First-principles data

(110)-oriented Th3Cd2C surface (space group #213) by r2SCAN => surface energy 1.1 J/m²
K2Mn3(HPO3)4 (space group #166) by r2SCAN+U => shear modulus 29 GPa, Young's modulus 77 GPa
HfMn3Pd12 (space group P4/mmm) by r2SCAN (remark: the magnetic order is undecided) => largest atomic moment 4.21 μB, magnetisation 0.00 T, size of the spin polarisation at Fermi level 0.00 %, lead of parallel spins over the best other order -3 meV per magnetic atom
Re17Fe12 (space group I-43m) by r2SCAN => shear modulus 77 GPa, Young's modulus 213 GPa
(101)-oriented Ca3Ta2O8 surface (space group #88) by r2SCAN => surface energy 1.0 J/m²
Sc9Mg3O2 (space group #164) by r2SCAN+rVV10 (remark: the magnetic order is undecided) => largest atomic moment 0.03 μB, magnetisation 0.02 T, size of the spin polarisation at Fermi level 11 %, lead of parallel spins over the best other order 0.0 meV per magnetic atom
IrSb2 (space group #14) by HSE06 => calculated band gap 0.8 eV [measured: band gap 0.98 eV (polycrystal, from high-temperature transport measurements)]
(131)-oriented La6N5 surface (space group #12) by r2SCAN => work function 2.2 eV
Ca4SmO(BO3)3 (space group #8) by r2SCAN+rVV10 (remark: 4f moments left out) => net moment 0.0 μB per atom
elpasolite K2NaScF6 by r2SCAN+rVV10 => net moment 0.0 μB per atom
K2GdCl5 (space group #62) by HSE06 => calculated least direct gap 6.13 eV, calculated band gap with spin-orbit coupling 5.90 eV
MnFe3 (space group #223) by r2SCAN => energy of formation 0.1 eV per atom
TlAlF4 (space group C2/c), (100) surface by r2SCAN (remark: may be polar) => surface energy 2.0 J/m²
Li2NiO2F (space group C2/m) by r2SCAN+U => density 4.14 g/cm³, energy above competing phases 8 meV/atom
ZrGeTe4 (space group #36) by r2SCAN+D4 => density 6.14 g/cm³, energy above competing phases -28 meV/atom
ZrW2O8 (space group #15) by r2SCAN+rVV10 => shear modulus 50 GPa, Young's modulus 130 GPa
Sr3Zn3Al (space group #63) by r2SCAN => density 4.19 g/cm³, energy above competing phases 3 meV/atom, cohesive energy 2.15 eV/atom, states at Fermi level 0.54 per eV per atom
Sb2TeSe2 (space group R-3m) by r2SCAN+rVV10 => density 6.07 g/cm³, energy above competing phases 47 meV/atom, cohesive energy 2.89 eV/atom
Zr2BC (space group #63) by r2SCAN => volume 14 Å³ per atom
GdY3V4O16 (space group #21) by r2SCAN+U => density 4.55 g/cm³, energy above competing phases 1 meV/atom
wurtzite LiCl by G0W0 from r2SCAN => electrons' onset of fast impact ionisation by G0W0 13.07 eV, calculated band gap by G0W0, as the ionisation rates use it 9.37 eV, holes' onset of fast impact ionisation by G0W0 13.0 eV, lifetime of electrons 15 eV above the conduction bottom by G0W0 2.45 fs [measured: LiCl (phase not stated): band gap 9.4 eV (minimum gap)]
Sm3CuO (space group #63) by r2SCAN (remark: 4f moments left out) => largest atomic moment 0.03 μB, magnetisation 0.03 T, size of the spin polarisation at Fermi level 0.00 %
Na5SiAs3 (space group #14) by strained cells' levels (r2SCAN, without spin-orbit coupling) => holes' deformation potential 1.4 eV
(10-1)-oriented Hf6N5 surface (space group #12) by r2SCAN => work function 2.7 eV